Simulation summary

When ordered Sn0.25Si0.75 in P-4m2, no. 115 (with the lattice vectors of GeSi3) is calculated with PBEsol (remark: doubtful), the DOS within ~0.2 eV of EF is 0.033 states/eV per atom.
When TiHfCP in P3m1, no. 156 is calculated with PBEsol, the ΔEf is -0.90 eV per atom.
We ran r2SCAN on LiC in Immm, no. 71 and found that its a is 3.606 angstrom, its unit-cell edge length b is 4.815 angstrom, its cell parameter along the c axis is 5.345 angstrom, its volumetric mass density is 1.357 g cm⁻³, its mean nearest-neighbour distance is 1.725 angstrom and its shortest C–neighbor distance in the first coordination shell is 1.252 angstrom. Measurements on LiC (Immm) find a = 3.656, b = 4.834, c = 5.442 Å (single crystal, powder X-ray diffraction, on the paper's own axes) and a density of 1.31 g/cm³ (orthorhombic, X-ray).
When L10 NiCu in P4/mmm, no. 123 is calculated with PBEsol (remark: without LO-TO splitting), the top zone-centre optical mode is 291 cm⁻¹.